Simulation summary

Task: estimate the r²SCAN result for Hf2TiMoC4 in P2/m.
Answer: volume 11.3 Å^3/atom

Task: estimate the r2SCAN+rVV10 result for GdAg7ZnSn3Te4Se8 in P1.
Answer: volume 29.0 Å^3/atom

Task: estimate the r2SCANh result for Ag47S24I in P2/m.
Answer: volume 21.1 Å^3/atom

Task: estimate the r2SCAN+rVV10 result for GeSe in Cmcm.
Answer: volume 22.7 Å^3/atom
Experiment gives GeSe (Pnma) a volume of 22.91 Å³/atom (diffraction).

Q: What does r²SCAN give for Ti3W4C7 in R3?
A: The volume is 10.2 Å^3/atom.

Task: estimate the r²SCAN result for TaRePtZn in F-43m.
Answer: volume 15.3 Å^3/atom

Task: estimate the r²SCAN result for Ag3BiAl4O12 in Im-3.
Answer: volume 9.9 Å^3/atom

Task: estimate the r2SCAN+rVV10 result for MoHg7As6P7 in R3.
Answer: volume 23.6 Å^3/atom

Q: What does r²SCAN give for Ag2Ge2O7 in C2/c?
A: The volume is 14.1 Å^3/atom.

Q: What does r2SCAN+D4 give for Te4O9 in R-3?
A: The volume is 14.1 Å^3/atom.
In the lab, Te4O9 (R-3) shows a volume of 13.97 Å³/atom (diffraction).

Q: What does r2SCAN+rVV10 give for RbTlIn2Te4 in P4/mcc?
A: The volume is 34.3 Å^3/atom.

Q: What does r²SCAN give for Fe7Rh6 in R-3?
A: The volume is 13.3 Å^3/atom.

Task: estimate the r2SCAN+U+rVV10 result for CuO2 in P21/c.
Answer: volume 9.6 Å^3/atom
Experimentally, CuO2 (Fmmm) has a volume of 18.93 Å³/atom (diffraction).

Q: What does r²SCAN give for B6N5 in C2/m?
A: The volume is 9.7 Å^3/atom.

Q: What does r²SCAN give for Y3ZnPO3F2 in R-3m?
A: The volume is 14.4 Å^3/atom.

Task: estimate the r²SCAN result for FeCo3Sb4 in C2/m.
Answer: volume 17.4 Å^3/atom

Task: estimate the r²SCAN result for Ba2Cd3O5 in Immm.
Answer: volume 16.4 Å^3/atom

Q: What does HSE06+D3 give for CsZnAlTe3 in P222_1?
A: The volume is 32.3 Å^3/atom.

Q: What does r2SCAN+rVV10 give for CsMgI3 in P63/mmc?
A: The volume is 40.1 Å^3/atom.

Q: What does r²SCAN give for Mg2ZnO3 in Immm?
A: The volume is 9.4 Å^3/atom.

Task: estimate the r²SCAN result for Pt3Si in C2/m.
Answer: volume 14.9 Å^3/atom

Q: What does r²SCAN give for Ni9Au2O13 in P2/m?
A: The volume is 11.0 Å^3/atom.

Task: estimate the r²SCAN result for Si19C21 in C2.
Answer: volume 10.1 Å^3/atom

Q: What does r²SCAN give for Ba2Sr3O(O2)4 in C2/m?
A: The volume is 15.6 Å^3/atom.

Q: What does r2SCANh give for PdSb32O47 in P1?
A: The volume is 17.3 Å^3/atom.

Q: What does r2SCAN+rVV10 give for Ca3GeSe3S in I-4?
A: The volume is 24.9 Å^3/atom.

Task: estimate the r2SCAN+U result for delafossite AgCoO2 in R-3m.
Answer: volume 10.9 Å^3/atom

Task: estimate the r2SCAN+rVV10 result for BeSiAs2 in Pmc2_1.
Answer: volume 18.8 Å^3/atom

Q: What does r²SCAN give for Zr4BN in P4_122?
A: The volume is 17.6 Å^3/atom.

Q: What does r²SCAN give for Nb2CS2 in Cmmm?
A: The volume is 17.9 Å^3/atom.
When Nb2CS2 (P-3m1) is measured, the volume is 15.82 Å³/atom (diffraction).

Task: estimate the r²SCAN result for Hf2Zr2C3 in C2/m.
Answer: volume 14.6 Å^3/atom

Q: What does r2SCAN+rVV10 give for alpha-SnWO4?
A: The volume is 13.5 Å^3/atom.
In experiments on SnWO4 (Pnna), the volume is 13.65 Å³/atom (diffraction).